Simulation summary

* rhombohedral Hg5SSeTe3 [R3m], (0001) in-plane biaxial strain of -0.8%: Stillinger-Weber (force field) energy difference ΔE with respect to the unstrained lattice 0.931 meV per atom, direction-averaged in-plane stress σip (positive for tension) -0.607 GPa
* YAu2SnAl [P4/nmm]: DFT-r2SCAN refractive index at 589 nm 2.997, extinction coefficient k at 193 nm 1.902
* tetragonal Nb3W4Mo [P4/mmm]: PET-OMat-S (machine-learned potential) volume 17 Å^3/atom
* rhombohedral AgZnIn2 [R-3m], (0001) in-plane biaxial strain of +2.4%: DFT-r2SCAN lattice parameter a 3.366 Å, lattice parameter c 25.89 Å, volumetric mass density 7.900 g/cm^3, mean nearest-neighbour distance 2.894 Å, smallest first-neighbour distance of silver 2.923 Å, maximum distance from Ag to its first-shell neighbors 3.366 Å
* orthorhombic MgAg2GeSe4 [Fmm2]: MS1 (remark: doubtful: it includes the strain energy of another functional's geometry) E − E(I-4 ordering) 16.39 meV per atom
* monoclinic FeWS2Se2 [C2/m]: rVV10 magnetization M 0.3 μB/atom
* cubic Lu2RuIr [Fm-3m], in the Sc2RuIr lattice: DFT-PBEsol DOS within ~0.2 eV of EF 0.367 states/eV per atom, ⟨vF⟩ 8.617 10⁵ m/s, Hill shear modulus 100.1 GPa, Hill Young's modulus EH 264.7 GPa, elastic stiffness coefficient c11 371.9 GPa, elastic stiffness coefficient c12 186.4 GPa
* trigonal ordered In0.625Ga0.375Se [P3m1]: MACE-MPA-0+D3(BJ) (machine-learned potential) lowest q = 0 optical phonon frequency ν_opt (minus sign if imaginary) 11.90 cm^-1
* monoclinic Mn2CN2O2 [C2/m]: mTASK magnetization M 0.0 μB/atom
* tetragonal InAl4NSb4 [I-4], at 1 gigapascals: DFT-PBEsol θD^el 291.1 K
* triclinic C10H14O4Pt [P-1], +1% biaxial strain in (001), no Poisson relaxation: r2SCAN+rVV10 energy difference ΔE with respect to the unstrained lattice 0.213 meV per atom, direction-averaged in-plane stress σip (positive for tension) 0.305 GPa
* trigonal In3B5N5P3 [P3m1]: rev-vdW-DF2 volume 12 Å^3/atom
* orthorhombic molybdic anhydride [Cmcm]: r2SCAN+rVV10 volume 12 Å^3/atom [measured: MoO3 (Pnma): volume 12.69 Å³/atom (diffraction)]
* C4H9N7 [P21/m], at 2 GPa: r2SCAN+rVV10 (remark: doubtful) CBM effective mass 2.96 m_e
* zircon-type LuVO4 [I41/amd], -3% biaxial strain in the (001) plane: HSE06+BSE (remark: doubtful) binding energy of the first direct exciton 0.925 eV, RI at 589 nm (incl. excitons) 2.208
* trigonal Hg5ZnS2Te4 [P3m1]: DFT-r2SCAN volume 31 Å^3/atom
* tetragonal dilithium cyanamide [I4/mmm], (001) in-plane biaxial strain of +0.5%: DFT-r2SCAN volume 12 Å^3/atom [measured: unstrained Li2CN2 (I4/mmm): volume 11.78 Å³/atom (diffraction)]
* monoclinic Cd3Pb5O8 [Cm]: MACE-MPA-0 (machine-learned potential) (remark: without LO-TO splitting) maximum zone-center phonon frequency (no LO-TO splitting) 463 cm^-1
* trigonal ZnCdSeTe [P3m1]: PBE0 calculated lowest direct band-gap energy E_dir 2.340 eV
* PtN2 [Pa-3], -1.5% biaxial strain in the (111) plane: DFT-r2SCAN directionally averaged hole effective mass (harmonic mean) 0.274 m_e, energy difference ΔE with respect to the unstrained lattice 7.377 meV per atom, direction-averaged in-plane stress σip (positive for tension) -8.590 GPa
* MgAl2Se4 [P-42m], P222 order: PET-OMat-S (machine-learned potential) volume 26 Å^3/atom
* Ru6HfGe4 [P-6m2]: DFT-PBEsol formation energy per atom -0.2 eV per atom
* rhombohedral CdHg2Zn2Te5 [R3m]: Stillinger-Weber (force field) volume 31 Å^3/atom
* tetragonal Cs2NiBrCl5 [I4mm], +2.4% biaxial strain in (001), no Poisson relaxation: DFT-PBEsol calculated energy gap 0.5 eV